Calculated properties

PBEsol run on Mn3Co2Ni7 [P2/m, #10], biaxial ε∥ = +1.6%, (001) plane finished: density of electronic states g(E) within roughly 0.4 eV on either side of the Fermi level = 1.317 states/eV per atom, DOS spin polarization near EF = 15.44 %, maximum local spin moment = 2.807 μB, E(ε) − E(0) = 7.188 meV atom⁻¹, direction-averaged in-plane stress σip (positive for tension) = 6.316 GPa
PBEsol run on LaYAl2O6 [Imm2, #44] finished: mean atomic volume = 10 Å³ per atom
PBE+U run on Ag6Ti2MnF18 [P-3m1, #164] finished: mean atomic volume = 16 Å³ per atom
PBE+D3(BJ) run on 1T-TaSe2 [P-3m1], -2% biaxial strain in the (0001) plane finished: mean atomic volume = 20 Å³ per atom [expt.: unstrained TaSe2 (P63/mmc): volume 21.67 Å³/atom (diffraction)]
GW (G0W0 from PBE) run on rock-salt RbF [Fm-3m] finished: calculated bandgap = 9.0 eV [expt.: band gap 10.3 eV]
PBE run on Ge2ZrHfO6 [Amm2] finished: ΔEf = -2.4 eV atom⁻¹
PBE run on Cs2Cd2Cl3I3 [P-4m2, #115] finished: ΔEf = -1.2 eV atom⁻¹
PET-OMat-S (machine-learned potential) run on InGaAl2N4 [P-42m, #111], -1.6% uniaxial deformation along [001] finished: E(ε) − E(0) = 1.378 meV atom⁻¹, σ (uniaxial, tension positive) = -2.274 GPa
PBEsol run on PbHfO2S [Pmm2], at 12 GPa finished: first-shell O bond distance (max.) = 2.005 angstrom, relative volume change = -7.699 %
PBE0@PBE run on lithium bismuthate (LiBiO3) [R-3c, #167] finished: calculated Eg^dir = 2.186 eV [expt.: LiBiO3 (Pccn): band gap 1.63 eV]
GW (G0W0 from PBE) run on wurtzite aluminum nitride [P6_3mc, #186], -1.5% uniaxial deformation along [11-20] finished: calculated bandgap = 5.8 eV [expt.: unstrained AlN (adamantine, P63mc): band gap 6.2 eV (300 K)]
rev-vdW-DF2 run on Ge2SbAlTe5 [P3m1, #156] finished: mean atomic volume = 28 Å³ per atom
PBE run on CoNiGe2 [Pmc2_1, #26], biaxial ε∥ = -1.5%, (100) plane finished: density of electronic states g(E) within roughly 0.2 eV on either side of the Fermi level = 0.344 states/eV per atom, E(ε) − E(0) = 2.287 meV atom⁻¹, direction-averaged in-plane stress σip (positive for tension) = -2.115 GPa
r2SCAN run on YGaO3 [R-3c, #167] finished: hole effective mass (harmonic mean over directions) = 1.130 m_0
PBEsol run on In3GaP4 [Cmmm] (remark: without LO-TO splitting) finished: maximum zone-center phonon frequency (no LO-TO splitting) = 279 cm^-1
PET-OMat-S+D3(BJ) (machine-learned potential) run on SnGeSb4Te8 [Cm, #8], biaxial ε∥ = -2.4%, (001) plane finished: mean atomic volume = 31 Å³ per atom
PBE run on Al3NPAs [P3m1] finished: incompressibility = 89 GPa
PBE run on Cd2SeTe [P3m1] finished: mean atomic volume = 33 Å³ per atom
r2SCAN run on ZrSn3S8, ultrathin sheet, strained -1.2% along both in-plane axes finished: nearest-neighbor distance averaged over all atoms = 2.556 angstrom, thickness between the outermost atoms = 3.023 angstrom, minimum distance from Zr to its nearest neighbors = 2.557 angstrom, first-shell Zr bond distance (max.) = 2.606 angstrom
PBE run on hexagonal nickel nitride finished: density of electronic states g(E) within roughly 0.2 eV on either side of the Fermi level = 0.602 states/eV per atom
PBE run on Na3OCl [Pm-3m, #221], at the lattice parameters of Na3OBr finished: calculated bandgap = 1.9 eV
PBEsol run on BaSrScTaO6 [P4/nmm, #129] finished: ΔEf = -3.3 eV atom⁻¹
PBEsol run on NbMo [Cmmm, #65], biaxial ε∥ = +3%, (100) plane finished: lattice constant a = 3.126 angstrom, unit-cell edge length b = 4.683 angstrom, lattice constant c = 4.615 angstrom, mass per unit volume = 9.283 g/cm^3, nearest-neighbor distance averaged over all atoms = 2.787 angstrom, minimum distance from Nb to its nearest neighbors = 2.787 angstrom
HSE06@PBE run on K2FI [P4/mmm, #123], at 1 gigapascals finished: calculated bandgap = 3.5 eV
rev-vdW-DF2 run on BiSbSeTe2 [Cm] finished: ΔEf = -0.2 eV atom⁻¹
PBE0@PBE run on palmierite-type Ba3P2O8 finished: calculated bandgap = 7.9 eV
PET-OMat-S (machine-learned potential) run on TiTaO4 [Pnc2, #30] finished: mean atomic volume = 11 Å³ per atom
LDA run on W2SSe3 [P-6m2, #187], P-6m2 chemical order, 15% hetero-pairs (remark: doubtful: it includes the strain energy of another functional's geometry) finished: energy relative to the P3m1 ordering = 2.471 meV atom⁻¹
PET-MAD-S 1.6+D3(BJ) (machine-learned potential) run on Ga4PBi2Sb [I-42m, #121], at 1 gigapascals finished: mean atomic volume = 27 Å³ per atom
GFN1-xTB (tight binding) run on InGa3Al2P6 [R3] finished: mean atomic volume = 23 Å³ per atom
PBE+D3(BJ) run on GaBNP [P-6m2, #187], biaxial ε∥ = +1%, (0001) plane (remark: without LO-TO splitting) finished: maximum zone-center phonon frequency (no LO-TO splitting) = 929 cm^-1
PBEsol run on ScCu2InO4 [C2/m, #12], biaxial ε∥ = -3%, (010) plane (remark: doubtful) finished: hole effective mass (harmonic mean over directions) = 2.200 m_0